First-principles data

Q: What does TPSS give for GaAlN2 [Pmn21] (at 6 GPa)?
A: The average volume per atom is 10.7 Å3/atom.

Task: estimate the LDA result for B₃V₃N₈ [Pm] (remark: doubtful: the gap is so narrow that the bands may be inverted).
Answer: hole effective mass (harmonic mean over directions) 1.079 m_e

Task: estimate the PBE result for a sheet of HfSnSSe₃ (remark: doubtful).
Answer: work function 5.85 eV

Task: estimate the PBEsol result for NbMoCo6 [P-6m2].
Answer: density of states within about 0.2 eV of the Fermi energy 0.993 states/eV per atom and maximum spin magnetic moment on a single atom 0.242 Bohr magnetons

Task: estimate the LDA result for TiCoSi [P-62m] (+0.75% uniaxial strain along [0001]).
Answer: computed band gap 0.00 eV

Q: What does PBE give for antifluorite Mg2Sn [Fm-3m] (at 2 GPa)?
A: The softest optical mode frequency at q = 0 (negative if unstable) is 215.1 cm-1.

Task: estimate the PBEsol result for ScNbN₂Cl₂ [P-6m2].
Answer: formation enthalpy -1.07 eV/atom

In the lab, unstrained CuGaO2 (R-3m) shows a volume of 11.32 Å³/atom (diffraction).
Task: estimate the PBE result for 2H-CuGaO₂ [P6₃/mmc] (+0.8% biaxial strain in the (0001) plane).
Answer: average volume per atom 11.6 Å3/atom

Task: estimate the PW91 result for HfV₃Si₄ [Pmm2].
Answer: density of states within about 0.2 eV of the Fermi energy 0.619 states/eV per atom

Q: What does r²SCAN give for Pb₂HfSnO₆ [P4/mmm] (at 20 GPa)?
A: The unit cell dimension a is 3.985 angstrom, the unit cell dimension c is 7.921 angstrom, the volumetric mass density is 10.66 g/cm³, the average nearest-neighbor distance ⟨d_NN⟩ is 2.146 angstrom, the shortest Hf nearest-neighbour distance is 1.993 angstrom and the d_max from Hf to its first coordination shell is 1.995 angstrom.

Q: What does HSE06@PBE give for GaAl₅PAs₅ [Cm] (on the lattice of InAl5PAs5)?
A: The computed minimum direct energy gap is 2.209 eV.

Q: What does LDA give for Hf3Si2 [P4/mbm]?
A: The density of states within about 0.2 eV of the Fermi energy is 0.668 states/eV per atom.